Computed values

At the hybrid DFT (HSE06) level, Hf$_2$Au$_2$GaAl in No. 115 shows a total (electronic + ionic) dielectric constant of 20.3.
At the r2SCAN+rVV10 level, CsCuBr2 in I-4m2 shows an atomic volume of 29.7 Å^3/atom.
At the DFT (r2SCAN) level, FeRhIr4 in C2/m shows an atomic volume of 13.8 Å^3/atom.
According to r2SCAN+D4, LuOI in No. 63 has a minimum optical phonon frequency at q = 0 of 13 cm-1 and a highest Γ-point phonon frequency including LO–TO splitting of 539 cm-1.
According to DFT (r2SCAN), PrNi$_2$As$_2$ in No. 139 has an atomic volume of 16.7 Å^3/atom.
According to DFT (r2SCAN), TiO in P-62m has an atomic volume of 10.3 Å^3/atom. Experimentally, TiO (Fm-3m) has a volume of 9.11 Å³/atom (diffraction).
At the hybrid DFT (HSE06) level, La$_2$Si$_6$O$_{15}$ in No. 176 shows a theoretical minimum direct band gap of 7.02 eV.
According to r2SCAN+rVV10, Ba$_2$Rh$_3$Pt in No. 166 has a formation energy of -0.37 eV/atom.